Simulation summary

formula & space group & system & method & calculated minimum vertical band gap [eV] & observed \\
\hline
Ac2SiBr2 & P-3m1, trigonal & - & r²SCAN+D3(BJ)-ATM & 0.673 & - \\
BiSbSe3 & Pmn21, orthorhombic & nanosheet, 3-layer & LDA & 0.934 & - \\
(1 0 0) ZnAlNO surface & Pca21, orthorhombic & 11.0 Å thick layer & HSE06 & 3.086 & - \\
ZrSi2O6 & C2/c, monoclinic & - & N12-SX & 7.211 & - \\
ZnP2 & Pna21 & - & HSE06 & 2.580 & ZnP2 (P41212): smallest direct gap 2.46 eV (optical spectra) \\
CuPbAsO4 & P-1 & - & HISS+SOC & 3.852 & - \\
AgZnGaS3 (silver zinc gallium sulfide) & Cm, monoclinic & (0 1 0) face, 7.6 Å thick layer & HISS & 3.585 & - \\
Lu4Hf3O12 (lutetium hafnium oxide) & P-1, triclinic & - & r²SCAN+D3(BJ)-ATM & 5.054 & - \\